Simulation summary

[SevenNet-l3i5 (machine-learned potential)] CuZnSi2O6 [R3]: shear modulus (Hill average) = 32.99 GPa, Young's modulus (Hill average) = 93.19 GPa, elastic constant C11 = 337.8 GPa, elastic constant C12 = 144.6 GPa, elastic constant C13 = 92.39 GPa, elastic constant C33 = 280.3 GPa
[PET-OMat-S (machine-learned potential)] CrSe2O6 [P21/c]: shear modulus (Hill average) = 20.85 GPa, Young's modulus (Hill average) = 50.84 GPa, Poisson's ratio (Hill average) = 0.219, longitudinal speed of sound in a polycrystal = 3.960 km/s, transverse speed of sound in a polycrystal = 2.375 km/s, elastic Debye temperature = 315.3 K
[PET-OMat-S (machine-learned potential)] Al3As2Sb [Imm2]: shear modulus (Hill average) = 35.52 GPa, Young's modulus (Hill average) = 89.07 GPa, Poisson's ratio (Hill average) = 0.254, Vickers hardness (empirical estimate) = 5.364 GPa, longitudinal speed of sound in a polycrystal = 5.315 km/s, transverse speed of sound in a polycrystal = 3.054 km/s
[SevenNet-0 (machine-learned potential)] Nb3WO8 [C2/m] (remark: doubtful: it relaxed to a cell whose proportions differ from the given one's by over 8%): shear modulus (Hill average) = 53.56 GPa, Young's modulus (Hill average) = 146.8 GPa
[SevenNet-0 (machine-learned potential)] BaSr2Hf3O9 [P4/mmm]: shear modulus (Hill average) = 96.26 GPa, Young's modulus (Hill average) = 241.9 GPa, elastic constant C11 = 326.7 GPa, elastic constant C12 = 86.75 GPa, elastic constant C13 = 84.90 GPa, elastic constant C33 = 324.1 GPa
[PET-OMat-S (machine-learned potential)] RuCoSi4 [R-3m]: shear modulus (Hill average) = 44.65 GPa, Young's modulus (Hill average) = 122.5 GPa, elastic constant C11 = 202.6 GPa, elastic constant C12 = 118.3 GPa, elastic constant C13 = 143.8 GPa, elastic constant C33 = 221.4 GPa
[PW91] ZnSe: shear modulus (Hill average) = 27.76 GPa, Young's modulus (Hill average) = 71.79 GPa, elastic constant C11 = 81.21 GPa, elastic constant C12 = 46.23 GPa, elastic constant C44 = 37.82 GPa [experiment: shear modulus = 28.9 GPa (polycrystal, ultrasonic pulse-echo overlap), Young's modulus = 70.3 GPa (polycrystal, CVD), C11 = 81 GPa (298 K), C12 = 48.8 GPa (298 K), C44 = 44.1 GPa (298 K)]
[DFT-PBE] WZ InAs, using the InP cell parameters: shear modulus (Hill average) = 22.87 GPa, Young's modulus (Hill average) = 62.63 GPa, elastic constant C11 = 113.1 GPa, elastic constant C12 = 70.35 GPa, elastic constant C13 = 54.70 GPa, elastic constant C33 = 132.8 GPa [experiment: unstrained InAs (F-43m): shear modulus = 29.5 GPa (isotropic average of measured elastic constants), Young's modulus = 76 GPa (polycrystal)]
[GFN1-xTB (tight binding)] zinc-blende BP [F-43m]: shear modulus (Hill average) = 135.0 GPa, Young's modulus (Hill average) = 317.3 GPa, elastic constant C11 = 304.5 GPa, elastic constant C12 = 92.03 GPa, elastic constant C44 = 158.4 GPa [experiment: shear modulus = 136 GPa, Young's modulus = 324 GPa, C11 = 315 GPa (293 K), C12 = 83 GPa (single crystal, picosecond interferometry at room temperature), C44 = 160 GPa (zincblende, 298 K, Brillouin scattering)]
[PBE+D3] Ba2O3 [I41md]: shear modulus (Hill average) = 24.57 GPa, Young's modulus (Hill average) = 64.47 GPa, elastic constant C11 = 92.29 GPa, elastic constant C12 = 18.46 GPa, elastic constant C13 = 50.33 GPa
[MACE-MPA-0 (machine-learned potential)] K2NaCrF6 [Fm-3m]: shear modulus (Hill average) = 25.70 GPa, Young's modulus (Hill average) = 63.48 GPa, elastic constant C11 = 80.66 GPa, elastic constant C12 = 19.64 GPa, elastic constant C44 = 22.90 GPa
[PET-OMat-S (machine-learned potential)] TiTa3O8 [P2/m]: shear modulus (Hill average) = 101.9 GPa, Young's modulus (Hill average) = 264.9 GPa, Poisson's ratio (Hill average) = 0.300, longitudinal speed of sound in a polycrystal = 6.483 km/s, transverse speed of sound in a polycrystal = 3.465 km/s, elastic Debye temperature = 507.3 K
[Stillinger-Weber (force field)] ordered Cd0.25Zn0.75S0.75Se0.25 [Pm]: shear modulus (Hill average) = 34.13 GPa, Young's modulus (Hill average) = 89.14 GPa, Poisson's ratio (Hill average) = 0.306, longitudinal speed of sound in a polycrystal = 5.155 km/s, transverse speed of sound in a polycrystal = 2.725 km/s, elastic Debye temperature = 324.4 K
[DFT-PBEsol] Hg2MgS2Se [I-4m2]: shear modulus (Hill average) = 15.65 GPa, Young's modulus (Hill average) = 42.93 GPa, elastic constant C11 = 85.15 GPa, elastic constant C12 = 36.94 GPa, elastic constant C13 = 49.62 GPa
[MACE-MPA-0 (machine-learned potential)] Ga2Ge2O7 [Fd-3m]: shear modulus (Hill average) = 45.40 GPa, Young's modulus (Hill average) = 125.5 GPa, elastic constant C11 = 391.8 GPa, elastic constant C12 = 71.43 GPa, elastic constant C44 = 12.23 GPa, Poisson's ratio (Hill average) = 0.383
[DFT-PBE] Li7Au2N3 [R-3m]: shear modulus (Hill average) = 38.57 GPa, Young's modulus (Hill average) = 96.97 GPa, elastic constant C11 = 106.6 GPa, elastic constant C12 = 29.77 GPa, elastic constant C13 = 25.03 GPa
[PET-OMat-S (machine-learned potential)] Mn2PI [P-6m2] (remark: not the ground state): shear modulus (Hill average) = 14.64 GPa, Young's modulus (Hill average) = 34.97 GPa, elastic constant C11 = 52.80 GPa, elastic constant C12 = 3.97 GPa, elastic constant C13 = -6.08 GPa, elastic constant C33 = 84.39 GPa
[PET-OMat-S (machine-learned potential)] PrAlO2S [P4/mmm]: shear modulus (Hill average) = 75.39 GPa, Young's modulus (Hill average) = 191.7 GPa, elastic constant C11 = 230.4 GPa, elastic constant C12 = 171.1 GPa, elastic constant C13 = 53.10 GPa, elastic constant C33 = 255.2 GPa
[SevenNet-0 (machine-learned potential)] ordered Sn0.5Si0.5O2 [F-43m]: shear modulus (Hill average) = 23.74 GPa, Young's modulus (Hill average) = 66.09 GPa, elastic constant C11 = 118.5 GPa, elastic constant C12 = 93.65 GPa, elastic constant C44 = 36.56 GPa, Poisson's ratio (Hill average) = 0.392
[PET-OMat-S (machine-learned potential)] KScSTe [R3m]: shear modulus (Hill average) = 23.39 GPa, Young's modulus (Hill average) = 58.17 GPa, elastic constant C11 = 72.39 GPa, elastic constant C12 = 21.23 GPa, elastic constant C13 = 21.56 GPa, elastic constant C33 = 67.03 GPa
[MACE-MPA-0 (machine-learned potential)] In3P2As [P3m1]: shear modulus (Hill average) = 25.50 GPa, Young's modulus (Hill average) = 67.40 GPa, elastic constant C11 = 104.1 GPa, elastic constant C12 = 46.12 GPa, elastic constant C13 = 39.05 GPa, elastic constant C33 = 110.8 GPa
[PET-OMAD-S (machine-learned potential)] SnCdTeSe [C2]: shear modulus (Hill average) = 15.87 GPa, Young's modulus (Hill average) = 42.48 GPa
[MACE-MPA-0 (machine-learned potential)] ordered In0.25Al0.25Ga0.5Sb [Cm]: shear modulus (Hill average) = 23.46 GPa, Young's modulus (Hill average) = 60.35 GPa, Poisson's ratio (Hill average) = 0.286, Vickers hardness (empirical estimate) = 3.543 GPa, longitudinal speed of sound in a polycrystal = 3.921 km/s, transverse speed of sound in a polycrystal = 2.147 km/s
[MACE-MPA-0 (machine-learned potential)] TiAl3O6 [R3]: shear modulus (Hill average) = 110.8 GPa, Young's modulus (Hill average) = 283.7 GPa, elastic constant C11 = 408.2 GPa, elastic constant C12 = 168.8 GPa, elastic constant C13 = 119.2 GPa, elastic constant C33 = 327.0 GPa
[SevenNet-l3i5 (machine-learned potential)] wurtzite SiGe [P63mc]: shear modulus (Hill average) = 38.51 GPa, Young's modulus (Hill average) = 98.05 GPa, energy relative to the Pmm2 structure = 32.98 meV/atom, Poisson's ratio (Hill average) = 0.273, Vickers hardness (empirical estimate) = 5.816 GPa, longitudinal speed of sound in a polycrystal = 5.686 km/s
[SevenNet-l3i5 (machine-learned potential)] LuYTa2O8 [C2]: shear modulus (Hill average) = 68.41 GPa, Young's modulus (Hill average) = 178.4 GPa, Poisson's ratio (Hill average) = 0.304, longitudinal speed of sound in a polycrystal = 5.353 km/s, transverse speed of sound in a polycrystal = 2.843 km/s, elastic Debye temperature = 409.5 K
[SevenNet-l3i5 (machine-learned potential)] ScInO3 [R32]: shear modulus (Hill average) = 64.43 GPa, Young's modulus (Hill average) = 170.8 GPa, elastic constant C11 = 268.0 GPa, elastic constant C12 = 141.1 GPa, elastic constant C13 = 111.9 GPa, elastic constant C33 = 219.3 GPa
[DFT-PBE] corundum-type In2O3 [R-3c]: shear modulus (Hill average) = 59.31 GPa, Young's modulus (Hill average) = 157.2 GPa, elastic constant C11 = 257.3 GPa, elastic constant C12 = 133.0 GPa, elastic constant C13 = 98.89 GPa [experiment: In2O3 (phase not stated): Young's modulus = 160.03 GPa (film, 298 K, crystallised by plasma bombardment at -800 V bias, on glass, 30 nm indentation depth, nanoindentation)]
[PET-OMat-S (machine-learned potential)] Ti2TaMoRu4 [P4/mmm]: shear modulus (Hill average) = 53.44 GPa, Young's modulus (Hill average) = 148.3 GPa, elastic constant C11 = 314.4 GPa, elastic constant C12 = 157.4 GPa, elastic constant C13 = 204.6 GPa, elastic constant C33 = 233.9 GPa
[MACE-MPA-0 (machine-learned potential)] Hf3V2Al3 [P63/mcm]: shear modulus (Hill average) = 41.75 GPa, Young's modulus (Hill average) = 112.9 GPa, elastic constant C11 = 200.7 GPa, elastic constant C12 = 141.3 GPa, elastic constant C13 = 71.66 GPa, elastic constant C33 = 190.2 GPa
[MACE-MPA-0 (machine-learned potential)] PdPtGe2 [Pmn21]: shear modulus (Hill average) = 42.99 GPa, Young's modulus (Hill average) = 116.1 GPa
[MACE-MPA-0 (machine-learned potential)] YSc3AlN5 [R3m]: shear modulus (Hill average) = 131.6 GPa, Young's modulus (Hill average) = 321.2 GPa, elastic constant C11 = 369.6 GPa, elastic constant C12 = 113.9 GPa, elastic constant C13 = 84.79 GPa, elastic constant C33 = 419.0 GPa